Simulation summary

* K5RbTe2F2 (I4/mmm): DFT (PBEsol) V/N 29 Å³ per atom
* RuZrTe (F-43m), +0.8% uniaxial strain along [111]: r2SCAN meta-GGA lowest zone-center optical phonon frequency (negative if imaginary) 177.0 cm-1
* InCo₂Ge₂ (C2/m): PBEsol+DMFT largest local d moment surviving at long times in the paramagnet 0.113 μB, largest instantaneous d-shell magnetic moment 1.359 μB, quasiparticle mass enhancement 1.359
* AlFe (Imma), +2% biaxial strain in the (001) plane: DFT (PBEsol) V/N 13 Å³ per atom; vs observed: unstrained AlFe (Pm-3m): volume = 12.32 Å³/atom (diffraction)
* LuTaO4 (Cmc21): HLE16 (remark: doubtful) hole effective mass mh* harmonically averaged over directions 2.639 m0
* Al₄Cu₂Fe (I4/mmm): HSE06 hybrid DFT calculated band-gap energy 0.0 eV
* TaHf₂Se₄Te₂ (P3m1), +0.5% uniaxial strain along [1-100]: r2SCAN+D3(BJ) calculated band-gap energy 0.0 eV
* CdZnMg₂O₄ (I-4): DFT (PBEsol) V/N 13 Å³ per atom
* CuIrRuNb (Pmmm): r2SCAN meta-GGA calculated band-gap energy 0.0 eV
* HfWTiN3 (P-3m1): PET-OMAD-S (machine-learned potential) lowest zone-center optical phonon frequency (negative if imaginary) -46.85 cm-1
* GaAl₃Zn₄As₄O₄ (P1): r2SCAN meta-GGA me* 0.15 m0
* L-Mg₂NF, at 5 GPa: DSH calculated band-gap energy 4.9 eV
* PbZn₂BeTe₄ (P-42m): TM (remark: doubtful: the gap is so narrow that the bands may be crossed or inverted) calculated smallest direct gap 1.054 eV
* V2Pt3Zn (P4/mmm), +1.5% uniaxial strain along [001], other dimensions held: HSE06 hybrid DFT lowest zone-center optical phonon frequency (negative if imaginary) 63.90 cm-1
* LiZr₂Mg₂ (I4/mmm): r2SCAN meta-GGA lowest zone-center optical phonon frequency (negative if imaginary) 78.78 cm-1
* Ga₂AlMo₃Sb₃ (Fmm2): r2SCAN meta-GGA V/N 17 Å³ per atom